NaTiO2 (R-3m): calculated and measured properties

### Lattice constant a
| source | value | notes |
|---|---|---|
| PBEsol | 3.018 Å | calculated |
| lab | 3.045 Å | 295 K, powder diffraction |

### Lattice constant c
| source | value | notes |
|---|---|---|
| PBEsol | 19.74 Å | calculated |
| lab | 16.262 Å | 295 K, powder diffraction |